GW (G₀W₀@PBE) gives TiZrO4 (space group R-3m) a calculated minimum direct band gap of 3.211 eV. In the lab, TiZrO4 (alloy, Pbcn) shows a band gap of 3.65 eV (diffuse reflectance at room temperature).
HSE06 predicts that LaTaO4 (space group Cmmm) has a calculated minimum direct band gap of 4.303 eV.
PBEsol gives AgScTe2 (space group P-4m2) (at 1 GPa) a calculated minimum direct band gap of 1.632 eV.
PBE0@PBE predicts that In2GaAlO6 (space group R3) has a calculated minimum direct band gap of 4.256 eV.
HSE06 gives beta-GaSe (space group P63/mmc) (started as P63/mmc) a calculated minimum direct band gap of 1.746 eV. In the lab, GaSe (P63/mmc) shows a smallest direct gap of 1.97 eV (powder, diffuse reflectance).
HSE06@PBE gives MgHfSi2O7 (space group C2) a calculated minimum direct band gap of 6.638 eV.
PBEsol predicts that KNbSe2 (space group P63/mmc) (-1% biaxial strain in the (0001) plane) has a calculated minimum direct band gap of 1.336 eV.
HSE06@PBE gives a free-standing 2D crystal of Al5Ga3Te4Se4 (-1.6% biaxial strain in its plane) a calculated minimum direct band gap of 1.741 eV.
PBEsol predicts that Sn2GeSiO8 (space group Cmmm) has a calculated minimum direct band gap of 1.397 eV.
HSE06 predicts that Sc3InN4 (space group Cmmm) (-1.2% biaxial strain in the (001) plane) has a calculated minimum direct band gap of 1.782 eV.
LDA gives trigonal kalsilite (KAlSiO4) a calculated minimum direct band gap of 4.389 eV.
PBEsol gives GaAlB2N4 (space group P3m1) a calculated minimum direct band gap of 2.859 eV.
PW91 predicts that a free-standing 2D crystal of GaTe has a calculated minimum direct band gap of 2.000 eV.
PBEsol gives InAlO3 (space group P6_3/mmc) a calculated minimum direct band gap of 2.623 eV.
HSE06+D4 gives In2GaPAs2 (space group Cm) (-1% biaxial strain in the (001) plane) a calculated minimum direct band gap of 1.031 eV.
HSE06 predicts that a free-standing 2D crystal of WS2 (+2% biaxial strain in its plane) has a calculated minimum direct band gap of 1.985 eV.